Computed values

layered CrLiO₂ was studied in r2SCAN meta-GGA, where its paramagnetic Curie temperature θp equals -354 K. Measurements on it find a Curie-Weiss temperature of -620 K (from the magnetic susceptibility). Within HSE06 hybrid DFT, Ti vacancy in Pb4ZrTi3O12 (I4mm) (site 2a at 0 0 0.77) is found to have a (0/4-) charge transition level above the VBM of 0.71 eV and a (0/4-) charge transition level below the CBM of 2.62 eV. NiCeBaSe₄ (#11) was studied in r²SCAN+rVV10, where its average Bader volume of Ba equals 26.5 Å^3, its average Bader volume of Ce equals 20.1 Å^3, its average Bader volume of Ni equals 13.2 Å^3 and its average Bader volume of Se equals 30.6 Å^3. Within r2SCAN meta-GGA, As on C's site next to As on C's site in C (Fd-3m) is found to have a (2+/1+) charge transition level above the VBM of 2.88 eV. Hole transport in MoWS₄ (#164) was studied in HSE06 + SOC, where its max. power factor/τ (T = 300 K) equals 3.7 ×10¹⁰ W/(m K² s), its max. power factor/τ (T = 600 K) equals 12 ×10¹⁰ W/(m K² s) and its max. power factor/τ (T = 900 K) equals 23 ×10¹⁰ W/(m K² s). A random alloy of Ni0.25Mg1.75V2O7 (P21/c) was studied in r²SCAN+U, where its average magnitude of the local Ni spin moment (atomic spheres) equals 1.69 μ_B. CsHgScCl6 (P312) was studied in r²SCAN+rVV10, where its magnitude of CQ(Hg) equals 19.3 MHz and its highest Hg NQR frequency equals 9.63 MHz. Within r2SCAN meta-GGA, La(SeO4)F (C2/m) is found to have an rms displacement u_rms of O along [100] at T = 298 K of 0.136 angstrom, a √⟨u_b²⟩ of O at 298 K of 0.160 angstrom, a square root of the c-axis mean-square displacement (MSD) of O at 298 K of 0.121 angstrom, an rms displacement u_rms of F along [100] at T = 298 K of 0.105 angstrom, a √⟨u_b²⟩ of F at 298 K of 0.269 angstrom and a square root of the c-axis mean-square displacement (MSD) of F at 298 K of 0.101 angstrom. PbI2 on BiTeCl was studied in r²SCAN+rVV10 with HSE06 band edges (remark: this method failed a lab check: barrier for holes), where its valence-band edge of the bottom layer above that of the top layer equals -0.417 eV. Within r²SCAN + SOC, ZnNi₃Co (#11) is found to have a magnetocrystalline energy of 0.0026 meV per magnetic atom. Within r2SCAN meta-GGA, Al₄RuCo₃ (#123) is found to have a paramagnetic Curie temperature θp of -306 K. Ga₄IrRhSr₂ (#38) was studied in r2SCAN meta-GGA, where its principal EFG component Vzz at the Ir site equals 18.5 ×10²¹ V/m², its electric field gradient asymmetry η at the iridium nucleus equals 0.04, its magnitude of CQ(Ir) equals 365 MHz and its highest Ir NQR frequency equals 183 MHz. Li8CeO6 (R-3) was studied in GW (G₀W₀@r²SCAN), where its calculated VBM–CBM gap equals 5.34 eV. Within r²SCAN + SOC, LaMn2Ir3 (P6/mmm) is found to have a magnetocrystalline anisotropy constant of -18.1 MJ/m³ and a magnetocrystalline energy of -5.9 meV per magnetic atom. Co₄MgP₂ (#136) was studied in r²SCAN + SOC, where its orbital contribution to the Co magnetic moment with spins oriented along the c axis equals 0.030 μ_B and its Co orbital magnetic moment (spin quantization axis along a) equals 0.029 μ_B. Within r²SCAN + SOC, CoHfSc₂ (#63) is found to have a Sc orbital magnetic moment (spin quantization axis along a) of -0.004 μ_B, a Co orbital magnetic moment (spin quantization axis along a) of 0.018 μ_B, an orbital contribution to the Sc magnetic moment with spins oriented along the c axis of -0.004 μ_B, an orbital contribution to the Hf magnetic moment with spins oriented along the c axis of -0.008 μ_B and an orbital contribution to the Co magnetic moment with spins oriented along the c axis of 0.041 μ_B. amorphous Sr0.9Mg0.1O1 on GaN was studied in r²SCAN with hybrid band edges (remark: a learned potential made the glass; this method missed its lab check), where its valence-edge offset (hole barrier) equals 0.26 eV. Within r2SCAN meta-GGA, HfZrAuC (R3m) is found to have a magnitude of CQ(Zr) of 1.01 MHz, a highest Zr NQR frequency of 0.303 MHz, a principal EFG component Vzz at the Au site of -33.1 ×10²¹ V/m², an electric field gradient asymmetry η at the gold nucleus of 0.00, a magnitude of CQ(Au) of 438 MHz and a highest Au NQR frequency of 219 MHz. RuUSi (#62) was studied in r2SCAN meta-GGA, where its Fermi-level DOS including spin-orbit effects equals 0.88 per eV per atom. Within r2SCAN meta-GGA, IrCo₃Fe (#12) is found to have a principal EFG component Vzz at the Ir site of 1.10 ×10²¹ V/m², an electric field gradient asymmetry η at the iridium nucleus of 0.98, a magnitude of CQ(Ir) of 21.8 MHz and a highest Ir NQR frequency of 12.5 MHz. Within r²SCAN + SOC, Ru₃FeY₂ (#166) is found to have an orbital contribution to the Y magnetic moment with spins oriented along the c axis of -0.007 μ_B and a Ru orbital magnetic moment (spin quantization axis along a) of -0.001 μ_B. Within r2SCAN meta-GGA, Ga₁₀PtLa₂ (#139) is found to have a principal EFG component Vzz at the Pt site of 4.67 ×10²¹ V/m² and an electric field gradient asymmetry η at the platinum nucleus of 0.00. HgCuAgSiSe₄ (#82) was studied in GW (G₀W₀@HSE06), where its calculated VBM–CBM gap equals 1.13 eV. Within r2SCAN meta-GGA, Ga₂ZnTeO₆ (#15) is found to have an effective mass of the electron polaron of 1.5 m_0.